Simulation summary

r2SCAN+rVV10 gives rhombohedral GeSb₂Te₄ in R3m a calculated band gap of 0.27 eV.
GGA-PBEsol predicts that orthorhombic SnTi₂Zn in Pmmm (under 1.5 GPa pressure) has a longest distance from Ti to its first shell of neighbours of 2.994 Å and a change in volume of -1.230 %.
HSE06 hybrid DFT predicts that a 2D sheet of CdCl₄Mn (in-plane εxx = εyy = +3.6%) has a calculated band gap of 4.55 eV.
GGA-PBEsol gives tetragonal Al₂LaO₆Y in I-42m (+3% (100) biaxial strain) a calculated band gap of 3.30 eV.
GGA-PBE predicts that monoclinic Cu₄In₃O₈Sc in C2/m (+1.6% (001) biaxial strain) has a longest distance from Sc to its first shell of neighbours of 2.168 Å and a strain normal to the (001) plane of -1.704 %.
r2SCAN+rVV10 predicts that hexagonal MoReS₄ in P-6m2 has a density of states within about 0.2 eV of the Fermi level of 0.395 states/eV per atom, a spin polarisation near the Fermi level of 61.73 % and a largest spin moment on one atom of 0.783 μB.
GGA-PBEsol gives tetragonal Co₂Fe₂NiPt in P4mm (+1.2% (001) biaxial strain) a largest spin moment on one atom of 2.794 μB.
GGA-PBEsol predicts that hexagonal CrGeNb in P-62m (uniaxial strain ε = +4.5% along [0001]) (remark: doubtful) has a density of states within about 0.2 eV of the Fermi level of 0.633 states/eV per atom.
DFT-LDA gives tetragonal Pb₃Se₄Sn₂Te in I4mm a volume of 28.0 Å³ per atom.
Tersoff (force field) gives SC16 GaAs in Pa-3 a volume of 20.5 Å³ per atom. In the lab, GaAs (F-43m) shows a volume of 22.59 Å³/atom (diffraction).
SevenNet-0 (machine-learned potential) predicts that rhombohedral Ge₃N₈Zr₃ in R-3m has a bulk modulus of 218 GPa.
PET-OMAD-S (machine-learned potential) predicts that tetragonal AsGaPt₆ in P4/mmm has a volume of 15.0 Å³ per atom.
PET-OMat-S (machine-learned potential) gives tetragonal AlLaSi in I4₁md (-1% (001) biaxial strain) (remark: without LO-TO splitting) a highest zone-center phonon of 407 cm⁻¹. As measured, unstrained AlLaSi (body-centered tetragonal, LaPtGe-type, I41md) has a highest zone-centre phonon of 422 cm⁻¹ (single crystal, 300 K, polarized Raman spectroscopy).
PET-OMat-S (machine-learned potential) gives cubic Cs₄S₄Sn in P-43m ((001)-plane biaxial strain: +3.6%, cell clamped out of plane) an energy relative to the unstrained cell of 6.300 meV/atom and a mean in-plane stress, positive in tension of 0.574 GPa.
GGA-PBE gives TiFePd in Imma (on the lattice of ScFePd) (remark: doubtful) a mean distance to the nearest neighbour of 2.654 Å and a mean distance from the Ti site to its 16 nearest neighbours of 3.059 Å.
GGA-PBEsol predicts that rhombohedral Bi₂P₂Te₃ in R-3m (in the unit cell of Bi₂P₂Se₃) has a mean distance to the nearest neighbour of 2.851 Å and a mean distance from the Te site to its first shell of neighbours of 2.706 Å.